Calculated properties

Q: What does r²SCAN give for Sr3Al2Cd4 [C2/m] (on the lattice of Sr3Al2Sn4)?
A: The calculated band gap is 0.0 eV.

Task: estimate the HSE result for Rb2GeClBr5 [I4mm] (+0.8% biaxial strain in the (001) plane).
Answer: calculated band gap 2.2 eV

Q: What does evGW0@r²SCAN give for tetragonal Rb₅AgO₂Te [P4/mmm] (lattice parameters set to Cs₅AgO₂Te values)?
A: The calculated band gap is 2.5 eV.

Q: What does HSEsol give for rhombohedral LuCr₂AlO₆ (lutetium chromium aluminum oxide) [R3] (lattice parameters set to ScCr₂AlO₆ values)?
A: The calculated band gap is 4.3 eV.

Task: estimate the GGA-PBEsol result for tetragonal In₂GaPBi₂ [I4̄m2] (shear strain of +1.2% between the [001] and [110] directions).
Answer: calculated band gap 0.0 eV

Task: estimate the RS-DDH result for rhombohedral N (nitrogen) [R3̄c] (pressurized to 0.5 GPa) (remark: doubtful: the pseudopotential, basis or grid may have caused an error).
Answer: calculated band gap 13.4 eV
As measured, N2 (Pa-3) has an optical gap of 8.5 eV (film, 6 K, VUV absorption).

Task: estimate the TASK result for orthorhombic Mg₃NbO₄ (magnesium niobium oxide) [Cmmm] (remark: doubtful: a missing or small moment may come from starting with too little spin, or none).
Answer: calculated band gap 0.0 eV

Q: What does HSE give for tetragonal NaTl₂TaSe₄ (sodium thallium tantalum selenide) [I4̄2m]?
A: The calculated band gap is 2.4 eV.

Q: What does HSE06+D3 give for monoclinic Hf₂TiSe₆ (hafnium titanium selenide) [C2/m] (+0.5% [010] uniaxial strain)?
A: The calculated band gap is 0.7 eV.

Task: estimate the HSE result for Co3Pt4Cu5 [P3m1] (remark: doubtful: the cell isn't fully relaxed).
Answer: calculated band gap 0.0 eV

Q: What does DD-r²SCANH give for orthorhombic Bi₂TeO₆ [Cmce] (+2% strain along the [010] axis, no transverse cell relaxation)?
A: The calculated band gap is 3.2 eV.

Q: What does PBEsol+DMFT give for TaCo [Pm-3m] (-1% biaxial strain in the (001) plane) (remark: not the ground state)?
A: The calculated band gap is 0.0 eV.

Q: What does HISS give for HgCr2O4 [I41/amd] (-1% biaxial strain in the (100) plane)?
A: The calculated band gap is 3.8 eV.

Q: What does MS-B86bl give for GaSb3S3Te3 [Pm] (-1% uniaxial strain along [010])?
A: The calculated band gap is 0.0 eV.

Q: What does optB86b-vdW give for tetragonal Y₂Co₅P₂ (yttrium cobalt phosphide) [P4/mmm] (+1.5% biaxial strain parallel to (001))?
A: The calculated band gap is 0.0 eV.

Task: estimate the vdW-DF-C09 result for CdHgMgTe3 [I4mm] (at 1 GPa).
Answer: calculated band gap 0.0 eV

Q: What does HSE give for tetragonal ordered Mg₀.₄Hg₀.₆Te [I4̄m2]?
A: The calculated band gap is 1.0 eV.

Q: What does HSE give for La6SnPb2 [Amm2] (on the lattice of La6GePb2)?
A: The calculated band gap is 0.0 eV.

Q: What does HSE06+D3(BJ) give for triclinic C₁₄H₁₀N₄O₄ [P1̄] (pressurized to 1 GPa)?
A: The calculated band gap is 4.1 eV.

Task: estimate the DFT-LDA result for tetragonal Hg-Sn-Bi compound HgSnBi₂ [P4₂/mmc].
Answer: calculated band gap 0.0 eV

Q: What does HSE give for tetragonal Ni₅Al₄Ge (nickel aluminum germanide) [P4/mmm]?
A: The calculated band gap is 0.0 eV.

Q: What does r²SCAN+D3(BJ) give for orthorhombic Nb₂VReS₈ (niobium vanadium rhenium sulfide) [Imm2]?
A: The calculated band gap is 0.0 eV.

Task: estimate the HSE result for monoclinic CuNbO₃ (copper niobium oxide) [C2/m].
Answer: calculated band gap 2.2 eV
Measurements on it find a band gap of 2.0 eV (approximate value).

Task: estimate the DD-PBE0 result for monoclinic Y₄Cu₄Se₃STe₄ [Pm].
Answer: calculated band gap 1.9 eV

Q: What does r²SCAN give for rhombohedral Zr-Ta-Cr compound Zr₂Ta₃Cr [R3̄m] (+2.4% strain along the [11̄00] axis, no transverse cell relaxation)?
A: The calculated band gap is 0.0 eV.

Task: estimate the HSE result for cubic CuCr₄AlSe₈ (copper chromium aluminum selenide) [F4̄3m] (+2% strain along the [110] axis, no transverse cell relaxation).
Answer: calculated band gap 0.9 eV

Q: What does HSE give for trigonal TlPtBiO₆ (thallium platinum bismuth oxide) [P312] (+1.6% biaxial strain parallel to (101̄0)) (remark: doubtful)?
A: The calculated band gap is 0.6 eV.

Task: estimate the GGA-PBEsol result for orthorhombic BiSb₃S₃Te₃ [Imm2] (pressurized to 2 GPa).
Answer: calculated band gap 0.0 eV

Q: What does HSE give for orthorhombic Mg-Ta-Pd compound MgTaPd₂ [Cmmm]?
A: The calculated band gap is 0.0 eV.

Q: What does HSE give for rhombohedral Ga₇P₃As₄ [R3m]?
A: The calculated band gap is 1.7 eV.

Q: What does HSE give for rhombohedral ordered SnS₀.₂Te₀.₈ [R3̄m]?
A: The calculated band gap is 0.0 eV.

Q: What does HSE give for orthorhombic Ni-Pd-Sn compound Ni₂PdSn [Ama2] (pressurized to 4 GPa)?
A: The calculated band gap is 0.0 eV.